First-principles data

Crystal, Space group, Case, measured, Method, Remark, Result
rhombohedral Mn2V3O8, "R-3, no. 148", -, -, r²SCAN+U, -, density ρ 4.35 g/cc
hexagonal HfTaN2, "P63/mmc, no. 194", -, -, GGA-PBE, -, heat of formation -1.27 eV/atom
triclinic RbLi3SiO4, "P-1, no. 2", -, -, r²SCAN, -, calculated electronic band gap 5.19 eV
monoclinic PmLuO3, "Cm, no. 8", "gap: HSE06, wavelength: 589, thickness: 500", -, "an independent-particle absorption spectrum (PBE, shifted to HSE06's gap)", -, Abbe number 41.8
tetragonal Pt9Pb, "I4/mmm, no. 139", -, -, r²SCAN, -, density ρ 20.33 g/cc; energy above the convex hull of competing phases 37 meV per atom; cohesive energy of the solid 5.42 eV/atom; D(EF) 1.18 per eV per atom
kesterite CZTSe, "I-4, no. 82", -, -, r²SCAN+rVV10, -, G 26 GPa; elastic modulus 70 GPa
monoclinic ZrBrCl, "P21/m, no. 11", -, -, "a learned potential, on a structure that the potential relaxed and DFT didn't", -, "MLIP-relaxed volume (no DFT relaxation) 23.44 Å³/atom; formation energy from a machine-learning potential on its own relaxed structure without DFT relaxation -1.672 eV/atom; MLP-predicted formation energy with respect to competing phases for a structure relaxed by the MLP only, without DFT 42 meV per atom"
tetragonal Rb3Mn2Br7, "I4/mmm, no. 139", -, -, r²SCAN+U+rVV10, -, max. atomic moment 4.50 μ_B; net magnetization 0.00 T; energy advantage of parallel spin alignment over the best alternative arrangement -31 meV per magnetic atom
tetragonal FeMo2O6, "P42/mnm, no. 136", -, -, r²SCAN+U, -, magnetic moment 0.22 μ_B/atom
orthorhombic MnFeS2, "Pmn21, no. 31", -, -, r²SCAN, -, magnetic moment 0.00 μ_B/atom
hexagonal CsNbSe3, "P63mc, no. 186", -, -, r²SCAN+rVV10, -, heat of formation -1.16 eV/atom
orthorhombic Ra3AsAt3, "Pmmm, no. 47", -, -, r²SCAN, -, average volume per atom 52.9 Å³/atom
tetragonal KNi3P, "I4mm, no. 107", -, -, r²SCAN+rVV10, -, magnetic moment 0.00 μ_B/atom
Li11BiO8, C2/m, -, -, HSE, -, calculated electronic band gap 3.34 eV
triclinic BaBeSi2Te6, "P1, no. 1", -, -, GGA-PBEsol, -, average volume per atom 30.5 Å³/atom
orthorhombic KVOF3, "Cmc21, no. 36", -, -, r²SCAN+rVV10, -, calculated minimum vertical gap between the valence and conduction bands 2.08 eV
rhombohedral GaAl2CrO6, "R3, no. 146", -, -, r²SCAN+U, -, magnetic moment 0.00 μ_B/atom
orthorhombic CeCo2Ni2Si, "Cccm, no. 66", -, -, r²SCAN, the magnetic order is undecided, magnetic moment 0.00 μ_B/atom
cubic cerium hexaboride (CeB6), "Pm-3m, no. 221", NSP calculation, "CeB6 (simple cubic hexaboride, Pm-3m): bulk modulus 182 GPa (300 K, Brillouin scattering)", r²SCAN, -, bulk modulus B 181 GPa
rhombohedral RaSrLuTaO6, "R3, no. 146", -, -, r²SCAN, -, heat of formation -3.42 eV/atom
D03 PrMg3, -, -, -, r²SCAN, 4f moments left out, magnetic moment 0.00 μ_B/atom
rhombohedral bismuth oxybromide (BiOBr), "R-3m, no. 166", NSP calculation, "BiOBr (tetragonal, P4/nmm): density 8.082 g/cm³ (288 K)", GGA-PBE, -, density ρ 6.52 g/cc; cohesive energy of the solid 3.38 eV/atom
CsAuBiAs, C2221, -, -, r²SCAN+rVV10, -, density ρ 7.62 g/cc; energy above the convex hull of competing phases 117 meV per atom; cohesive energy of the solid 2.86 eV/atom
monoclinic Ni3Fe3Se5S3, "Cm, no. 8", -, -, r²SCAN, -, density ρ 5.45 g/cc; energy above the convex hull of competing phases 8 meV per atom; D(EF) 0.32 per eV per atom